First-principles data

[r2SCAN] orthorhombic Sc2InN2 (space group No. 71): atomic volume = 17 A^3/atom
[r2SCAN] tetragonal YVO4 (space group No. 125): atomic volume = 12 A^3/atom; vs lab value: YVO4 (I41/amd): volume 13.28 Å³/atom (diffraction)
[r2SCAN] monoclinic Pt2Au2IrO5 (space group No. 12): atomic volume = 14 A^3/atom
[r2SCAN+rVV10] AgGeIO6 (space group P312): atomic volume = 13 A^3/atom
[r2SCAN] trigonal In2N (space group No. 164): atomic volume = 17 A^3/atom
[r2SCAN] orthorhombic CsFeSiO4 (space group No. 26): atomic volume = 17 A^3/atom
[r2SCAN] orthorhombic Y9Sb7O24 (space group No. 35): atomic volume = 15 A^3/atom
[r2SCAN] monoclinic Ba3Ni3As4 (space group No. 12): atomic volume = 24 A^3/atom
[r2SCAN+U+rVV10] Fe3Si4O12 (space group P-1): atomic volume = 12 A^3/atom
[PBEsol] trigonal TiFe2Ni4Zn2Al3 (space group No. 164): atomic volume = 12 A^3/atom
[r2SCAN+rVV10] Ge2SiS6 (space group R-3m): atomic volume = 19 A^3/atom
[r2SCAN+rVV10] monoclinic Ta3Sb4 (space group No. 12): atomic volume = 21 A^3/atom
[r2SCAN] Nb3Ag5 (space group P4/mmm): atomic volume = 18 A^3/atom
[r2SCAN] tetragonal TmYMn2C2 (space group No. 115): atomic volume = 16 A^3/atom
[r2SCAN] rhombohedral Na4SrLa3Ta2V6O24 (space group No. 155): atomic volume = 11 A^3/atom
[r2SCAN+rVV10] monoclinic CrPoAt (space group No. 11): atomic volume = 32 A^3/atom